First-principles data

[r2SCAN] Ge3Si in P3m1, no. 156, (0001) plane strained biaxially by +2.4% (remark: doubtful): E_strained − E_unstrained = 14.75 meV/atom
[PET-OMat-S (machine-learned potential)] CrFePd2P2 in P-62m: average volume per atom = 13.8 Å³/atom
[LDA] YGe2TaO6 in Fm-3m (remark: doubtful): hole eff. mass (directional harmonic avg.) = 1.675 mₑ
[LDA] rhombohedral Bi in R-3m: average volume per atom = 33.9 Å³/atom [observed: volume 34.99 Å³/atom (4 K, diffraction)]
[PET-MAD-S 1.6+D3(BJ) (machine-learned potential)] AlH3 in R-3c, at 3 GPa: average volume per atom = 7.5 Å³/atom [observed: AlH3 (Pnnm) at ambient pressure: volume 9.52 Å³/atom (293 K, diffraction)]
[WC] AgRbO in I4/mmm, no. 139, (100) plane strained biaxially by -1.5%: me* = 0.50 mₑ
[rSCAN] TiZrPb2O6 in P4/mmm, no. 123, P4/mmm symmetry prior to optimization (remark: doubtful: it includes the strain energy of another functional's geometry): E_f = -2.65 eV atom⁻¹
[HSE06@PBE] InSb3Te6, two-dimensional (2D) nanosheet: calculated smallest direct gap = 1.135 eV
[PET-OMAD-S (machine-learned potential)] MoSnLi2O6 in R-3, no. 148, -4.5% equibiaxial strain in (0001), other strain components zero: E_strained − E_unstrained = 42.53 meV/atom, mean in-plane stress σ∥ (positive = tensile) = -15.74 GPa
[PBE] Fe2Mn in Fmmm, no. 69, (010) plane strained biaxially by +1.6%: electronic DOS in a window of about ±0.2 eV centered on the Fermi energy = 1.170 states/eV per atom, Fermi velocity averaged over the Fermi surface = 2.993 10⁵ m/s, spin polarization near the Fermi level = 47.84 %, maximum atom-resolved spin moment = 2.198 μ_B, E_strained − E_unstrained = 6.275 meV/atom, mean in-plane stress σ∥ (positive = tensile) = 5.424 GPa
[rev-vdW-DF2] WTiAg2S6 in R3, no. 146, keeping the Ag2HfWS6 lattice: hole eff. mass (directional harmonic avg.) = 0.962 mₑ
[PBEsol] ZrHfO4 in P-4m2, no. 115, (001) plane strained biaxially by +1%: strain perpendicular to the (001) plane = -0.397 %
[PET-OMat-S (machine-learned potential)] MnCo6 in P-3m1, no. 164: Voigt–Reuss–Hill shear modulus = 102.7 GPa, E_Hill = 222.8 GPa, stiffness matrix element C11 = 242.6 GPa, stiffness matrix element C12 = 36.20 GPa, stiffness matrix element C13 = -3.29 GPa, stiffness matrix element C33 = 262.3 GPa
[PBEsol] BiSbS3, two-dimensional (2D) nanosheet: mean distance to the closest neighbouring atom = 2.657 Å, thickness t measured between outermost atomic centres = 6.534 Å, lattice constant a = 3.920 Å, b = 6.866 Å, S-site bond distance averaged over the first neighbor shell = 2.805 Å
[non-SCC DFTB (tight binding)] SiO2 in Ima2, no. 46, +1.6% equibiaxial strain in (001), other strain components zero: E_strained − E_unstrained = 3.774 meV/atom, mean in-plane stress σ∥ (positive = tensile) = 2.256 GPa
[PBEsol] In2Sc5N7 in C2/m, no. 12, (010) plane strained biaxially by -1.6%: average volume per atom = 11.3 Å³/atom